| formula | symmetry | system | method | atomic volume [Å³/atom] | expt. |
|---|---|---|---|---|---|
| Mg3CaO4 (magnesium calcium oxide) | #65 | - | rigid-ion Morse (force field) | 10.6 | - |
| WCu2In intermetallic | #123 | - | OFR2 | 14.7 | - |
| delafossite silver aluminum oxide | #166 | biaxial ε∥ = +2.4%, (10-10) plane | HSE06 hybrid DFT | 11.4 | unstrained AgAlO2 (P63/mmc): volume = 11.09 Å³/atom (diffraction) |
| CsKSe (cesium potassium selenide) | #166 | - | r2SCAN+D4 | 43.5 | - |
| MgVO2 (magnesium vanadium oxide) | #12 | - | DFT (PBEsol) | 9.3 | - |
| Rh3Sn intermetallic | #194 | - | WC | 15.1 | - |
| Li2InAlSe4 (lithium indium aluminum selenide) | #82 | - | r2SCAN meta-GGA | 24.7 | - |
| RbPbH2 | C2 | - | MACE-MPA-0 (machine-learned potential) | 29.6 | - |